HfZrSe2Te2 [#12] was studied in rVV10, where its V/N equals 29.1 Å³ per atom. YZnPtGe2 [#22] was studied in BEEF-vdW, where its V/N equals 18.6 Å³ per atom. Within WC, zinc-blende indium monoantimonide [#216] is found to have a V/N of 35.2 Å³ per atom. Experiment gives it a volume of 33.98 Å³/atom (diffraction). Ca3Cu2Zn2P4 [#164] was studied in HISS, where its V/N equals 18.8 Å³ per atom. In the lab, Ca3Cu2Zn2P4 (P-3m1) shows a volume of 18.71 Å³/atom (diffraction). ScSb2O4Cl [#123] was studied in DFT-PBEsol, where its V/N equals 14.3 Å³ per atom. InB3N4 [#6] was studied in PET-MAD-S 1.6 (machine-learned potential), where its V/N equals 8.7 Å³ per atom. Within PET-OMat-S+D3(BJ) (machine-learned potential), In3GaAlP5 [#8] is found to have a V/N of 23.2 Å³ per atom. Within DFT (LDA), ZrRhPdAu [#47] is found to have a V/N of 15.6 Å³ per atom. SrTiSi2O7 [#63] was studied in DFT-r2SCAN, where its V/N equals 12.5 Å³ per atom. Ta2Ru2RhCo3 [#12] was studied in HISS+SOC, where its V/N equals 13.3 Å³ per atom. NbVMo2 [F-43m] was studied in DFT-HSE06, where its V/N equals 15.3 Å³ per atom. PdCuO2 [#166] was studied in DFT-PBEsol, where its V/N equals 10.9 Å³ per atom.